[GGA-PBE] tetragonal ordered Hf0.5Zr0.5N (space group P4/mmm, No. 123): mass per unit volume = 10.37 g/cm³, avg. NN distance r_NN = 2.283 Å, lattice parameter along the a axis = 3.231 Å, c lattice constant = 4.566 Å, average distance from the Zr site to its 6 nearest neighbors = 2.284 Å
[SevenNet-0 (machine-learned potential)] orthorhombic ScBSb2 (space group Amm2, No. 38): volume per atom = 21.5 Å^3/atom
[GW (G0W0@PBE)] InGaN2 (space group P-4m2), -3% biaxial strain in the (001) plane: theoretical smallest direct gap = 0.713 eV [lab value: In0.5Ga0.5N (alloy, wurtzite, P63mc): band gap 1.75 eV (film, 295 K, optical absorption)]
[PET-OMAD-S+D3(BJ) (machine-learned potential)] Al2SeS (space group P-6m2), on the lattice of Ga2SeS (remark: without LO-TO splitting): highest phonon wavenumber at q = 0 (without LO–TO splitting) = 477 1/cm